Calculated properties

1. orthorhombic CsK₂Cl₃ (010) (space group Immm, orthorhombic), 6.6 Å slab: HSE06 hybrid DFT electron affinity 0.9 eV
2. rock-salt SnSe (space group Fm-3m), (001) surface, 14.9 Å film: DFT-LDA electron affinity 4.2 eV; vs experiment: SnSe (orthorhombic (GeS-type, Pnma)): electron affinity 4.03 eV ((100) face, photoemission plus optical absorption)